First-principles data

* Ir3Co (I4/mmm, #139), uniaxial strain ε = -1% along [001]: DFT-HSE06 theoretical band gap 0.00 eV
* LiAlSe2 (lithium aluminum selenide) (Pmm2, #25): DSH theoretical band gap 3.93 eV; vs lab value: LiAlSe2 (Pna21): band gap = 3.6 eV (powder, optical band gap)